AsGa5N2P2 (Imm2, #44), (100) facet, 7.3 Å thick film
functional: HISS
remark: doubtful: it includes the strain energy of another functional's geometry
specific surface energy: 0.9 J/m2

Pd2Si (P31m, #157), substitutional Sc impurity at the Pd site (Sc(Pd)) (4-fold site), 1-in-18 replacement
functional: r²SCAN
electronic DOS in a window of about ±0.4 eV centered on the Fermi energy: 0.236 states/eV per atom

Al2C2HfV3 (P3m1, #156), neutral vanadium vacancy defect (Va(V)) (site 3 of 3), 32-site supercell, all Δμ = 0 relative to the elemental phases
functional: r2SCAN+SOC
remark: doubtful: it includes the strain energy of another functional's geometry
ΔE_f: 3.8 eV

NiRu3Y4 (I4/mmm, #139), (100) facet, 11.9 Å thick film
functional: GGA-PBEsol
electronic DOS in a window of about ±0.2 eV centered on the Fermi energy: 0.751 states/eV per atom

CdHgSSe (Cm, #8)
functional: PET-OMAD-S (machine-learned potential)
ΔE_f: -0.4 eV/atom

Co2La6N (C2/m, #12), (110) facet, 3.7 Å thick film
functional: r2SCAN+rVV10+SOC
WF: 2.4 eV

Cu3Au-type Ir3Ti, substitutional Lu impurity at the Ti site (Lu(Ti)), 1-in-8 replacement
functional: vdW-DF2
remark: doubtful: it includes the strain energy of another functional's geometry
substitution energy: 0.6 eV

AlAsIn4Sb4 (Imm2, #44)
functional: GGA-PBEsol
Voigt–Reuss–Hill shear modulus: 22.86 GPa
modulus of elasticity (Hill average): 59.00 GPa
ν_VRH: 0.290
theoretical Vickers hardness (H_v, empirical model): 3.453 GPa
v_L (polycrystal): 3.780 km s⁻¹
transverse sound velocity v_t of the polycrystalline aggregate: 2.055 km s⁻¹

Ir2PtAl2Co (I4/mmm)
functional: GGA-PBEsol
atomic volume: 13 Å^3/atom

WB2 (R-3m), (11-20) surface, 11.7 Å film
functional: GGA-PBEsol
specific surface energy: 3.8 J/m2

S3Zr2 (P-31c, #163), substitutional Ti impurity at the Zr site (Ti(Zr)) (site 2 of 3), 1-in-16 replacement
functional: PET-MAD-S 1.6 (machine-learned potential)
substitution energy: 0.5 eV

ZnTe (F-43m), Be substituting for Zn, 1 in 16
functional: GGA-PBEsol
substitution energy: 0.2 eV

α-O5V2 (Pmmn, #59), (100) facet, 8.8 Å thick film
functional: PET-OMAD-S (machine-learned potential)
specific surface energy: 0.7 J/m2

Y2RhSn (P21/m), (100) surface, 11.6 Å film
functional: DFT-LDA
remark: doubtful: it includes the strain energy of another functional's geometry
specific surface energy: 1.1 J/m2

LaAu6 (C2/c), neutral Au vacancy (site 1 of 3), 28-atom cell, Au-rich
functional: HSE
remark: doubtful: it includes the strain energy of another functional's geometry
ΔE_f: 0.8 eV

Hf5Fe4Cu (P4/mmm)
functional: HSE
calculated E_g: 0.0 eV

AlIrLu (P-62m, #189)
functional: GGA-PBEsol
ΔE_f: -0.9 eV/atom

beta-O2Pb (P42/mnm, #136), (110) facet, 14.1 Å thick film
functional: optB86b-vdW
remark: doubtful: it includes the strain energy of another functional's geometry
specific surface energy: 0.9 J/m2

Co7NbRh2Ta2 (P4mm, #99), neutral Nb vacancy defect (Vac(Nb)), 48-atom supercell
functional: GGA-PBEsol
electronic DOS in a window of about ±0.4 eV centered on the Fermi energy: 1.204 states/eV per atom

ZrVGe (I4/mmm), (001) surface, 14.4 Å film
functional: DFT-LDA
electronic DOS in a window of about ±0.2 eV centered on the Fermi energy: 0.694 states/eV per atom

BaGeMg (Pnma, #62)
functional: PET-OMAD-S (machine-learned potential)
atomic volume: 27 Å^3/atom
experimental value: BaGeMg (P4/nmm): volume = 28.42 Å³/atom (diffraction)

HgS2Zn (Pna21, #33), (010) facet, 11.9 Å thick film
functional: r2SCAN+SOC
remark: doubtful: it includes the strain energy of another functional's geometry
specific surface energy: 0.3 J/m2

AgAl2Cu3 (P3m1, #156), (11-20) facet, 5.5 Å thick film
functional: HSE
remark: doubtful: it includes the strain energy of another functional's geometry
specific surface energy: 1.1 J/m2

Ba2Cu2O3 (C2/m)
functional: SG4
static k value: 11

IrTa (P4/mmm, #123)
functional: vdW-DF-cx
electronic DOS in a window of about ±0.4 eV centered on the Fermi energy: 0.747 states/eV per atom

Hf3S2Se8Sn2 (P-3m1, #164), neutral Se vacancy defect (Vac(Se)) (site 4 of 4), 45-atom supercell
functional: r2SCAN+D3(BJ)
avg. 1NN radial relaxation around the defect (+ outward, − inward): 0.349 Å
greatest distance moved by any host atom: 0.367 Å

BrI3Mg4Se2 (Cm, #8)
functional: PET-OMAD-S+D3(BJ) (machine-learned potential)
K_0: 31 GPa

IrPZr2 (P21/m, #11), (010) facet, 3.8 Å thick film
functional: r²SCAN
electronic DOS in a window of about ±0.2 eV centered on the Fermi energy: 0.748 states/eV per atom

CdO3Zn2 (Cmc21, #36)
functional: B1WC
atomic volume: 13 Å^3/atom

RhTi7 (Immm, #71), (100) facet, 7.7 Å thick film
functional: r2SCAN+D3(BJ)+SOC
remark: doubtful: it includes the strain energy of another functional's geometry
specific surface energy: 2.5 J/m2

Sc2Ge (P4/nmm)
functional: HSE03
electronic DOS in a window of about ±0.2 eV centered on the Fermi energy: 0.421 states/eV per atom

ThFe2Ge2 (I4/mmm), neutral Fe-on-Ge antisite, 25-atom cell, from the pure elements
functional: SevenNet-0 (machine-learned potential)
ΔE_f: 1.2 eV